First-principles data

Experiment gives AlO(OH) (Pmn21) a bulk modulus of 162.9 GPa (single crystal, Brillouin scattering). Within r2SCAN+rVV10, AlO(OH) (aluminum oxide hydroxide) in P21/m, monoclinic is found to have an incompressibility of 135 GPa. Within r²SCAN, LuO(OH) in P21/m is found to have an incompressibility of 127 GPa. Cu3GeMg2 in P4132, cubic was studied in r²SCAN, where its incompressibility equals 102 GPa. K3LuF6 in Ia-3 was studied in r2SCAN+rVV10, where its incompressibility equals 36 GPa. Within r²SCAN, Bi2Zr6O15 in P-1 is found to have an incompressibility of 123 GPa. Within r²SCAN, Li2Pd2Zn in I4/mmm is found to have an incompressibility of 44 GPa. Within r²SCAN, Sb6Ti5 in P-31c, trigonal is found to have an incompressibility of 78 GPa. Within r2SCAN+rVV10, Cu3KSr2ThZn in P3m1, trigonal is found to have an incompressibility of 22 GPa. GeNb7S16 in P-1, triclinic was studied in r2SCAN+rVV10, where its incompressibility equals 45 GPa. Within r2SCAN+rVV10, CdF2·H2O in P21 is found to have an incompressibility of 58 GPa. Within r²SCAN, AlY9 in Cmmm, orthorhombic is found to have an incompressibility of 43 GPa. Within r2SCAN+U, Ca6CoCr5O24 in I-4m2 is found to have an incompressibility of 79 GPa.